Computed values

[r²SCAN, of the electrons alone, at long wavelengths] Cs3Na3Lu2F12 (Ia-3d): refractive index = 1.413, birefringence = 0.000
[r²SCAN, of the electrons alone, at long wavelengths] cubic perovskite cesium calcium bromide: refractive index = 1.694, birefringence = 0.000
[r²SCAN, of the electrons alone, at long wavelengths] monoclinic Li10Zr6S17 (C2/m): refractive index = 2.686, birefringence = 0.503
[r²SCAN, of the electrons alone, at long wavelengths] monoclinic LiTbW2O8 (C2): refractive index = 1.966, birefringence = 0.015
[r²SCAN, of the electrons alone, at long wavelengths] LaPaO4 (R-3m): refractive index = 2.241, birefringence = 0.003
[r²SCAN, of the electrons alone, at long wavelengths] cubic Ba2ScVO6 (Fm-3m): refractive index = 2.421, birefringence = 0.000
[r²SCAN, of the electrons alone, at long wavelengths] Na3BiS4 (I-43m): refractive index = 2.340, birefringence = 0.000
[PBEsol, of the electrons alone, at long wavelengths] orthorhombic Be2Os(CN)6 (Immm): refractive index = 1.692, birefringence = 0.121
[r²SCAN, of the electrons alone, at long wavelengths] orthorhombic Rb3LuGe3O9 (Pna2_1): refractive index = 1.639, birefringence = 0.002
[r²SCAN, of the electrons alone, at long wavelengths] RbAlF4 (P4/mbm): refractive index = 1.422, birefringence = 0.012
[r²SCAN, of the electrons alone, at long wavelengths] orthorhombic Mg2WRe2O12 (Pbcn): refractive index = 1.608, birefringence = 0.013
[r²SCAN, of the electrons alone, at long wavelengths] hexagonal LuAP (P6_3/mmc): refractive index = 1.895, birefringence = 0.057 [expt.: LuAlO3 (Pnma): refractive index 1.94 (298 K, Ce-activated)]
[r²SCAN, of the electrons alone, at long wavelengths] Lu2(O2)F4 (P-1): refractive index = 1.619, birefringence = 0.092
[r²SCAN, of the electrons alone, at long wavelengths] monoclinic Y2Ti3MoO12 (P2_1/c): refractive index = 2.390, birefringence = 0.228
[r²SCAN, of the electrons alone, at long wavelengths] CaAl2S4 (I-4): refractive index = 2.078, birefringence = 0.049
[r²SCAN, of the electrons alone, at long wavelengths] rhombohedral Bi2MgTeO6 (R-3): refractive index = 2.390, birefringence = 0.141
[r²SCAN, of the electrons alone, at long wavelengths] Na3Dy2(BO3)3 (C2): refractive index = 1.725, birefringence = 0.031
[r²SCAN, of the electrons alone] tetragonal AgYTe2 (P-42_1m): refractive index = 3.094, birefringence = 0.146
[r²SCAN, of the electrons alone] ferroelectric lithium niobate (R3c): refractive index = 2.214, birefringence = 0.057 [expt.: refractive index 2.2 (average index), size of the birefringence 0.09 (single crystal, at 589 nm)]
[r²SCAN, of the electrons alone, at long wavelengths] hexagonal lithium metagermanate (P6_1): refractive index = 1.694, birefringence = 0.038 [expt.: Li2GeO3 (orthorhombic, Cmc21): refractive index 1.73 (at 589 nm, single value)]
[r²SCAN, of the electrons alone, at long wavelengths] tetragonal yttrium phosphate: refractive index = 1.765, birefringence = 0.101 [expt.: refractive index 1.72, size of the birefringence 0.095 (xenotime, at 589 nm)]
[r²SCAN, of the electrons alone, at long wavelengths] hexagonal scandium aluminate (P6_3/mmc): refractive index = 1.939, birefringence = 0.086
[r²SCAN, of the electrons alone, at long wavelengths] monoclinic sodium hexafluorohafnate (P2_1/c): refractive index = 1.449, birefringence = 0.036
[r²SCAN, of the electrons alone, at long wavelengths] cubic beryllium tungstate (F-43m): refractive index = 1.532, birefringence = 0.000
[r²SCAN, of the electrons alone, at long wavelengths] triclinic potassium iodate (P1): refractive index = 1.792, birefringence = 0.077 [expt.: refractive index 1.7 (triclinic, single crystal, at 500 nm, least principal value)]
[r²SCAN, of the electrons alone, at long wavelengths] AuPO4 (C2/c): refractive index = 1.966, birefringence = 0.271
[r²SCAN, of the electrons alone] R-Nb2O5 (C2/m): refractive index = 2.181, birefringence = 0.087 [expt.: Nb2O5 (B, C2/c): refractive index 2.64 (at 632.8 nm)]
[HSE06+D3, of the electrons alone, at long wavelengths] monoclinic TeSeO4 (P2_1): refractive index = 2.109, birefringence = 0.180
[r²SCAN, of the electrons alone, at long wavelengths] rhombohedral Bi13O20 (R3): refractive index = 2.461, birefringence = 0.006
[r²SCAN, of the electrons alone] hexagonal AlRhO3 (P6_3/mmc): refractive index = 2.361, birefringence = 0.503
[r²SCAN, of the electrons alone, at long wavelengths] vacancy-ordered double perovskite thallium zirconium chloride (Fm-3m): refractive index = 1.914, birefringence = 0.000
[r²SCAN, of the electrons alone, at long wavelengths] rhombohedral lithium tungstate (R-3): refractive index = 1.642, birefringence = 0.002 [expt.: refractive index 1.658 (powder, at 589 nm, in the basal plane, grain immersion)]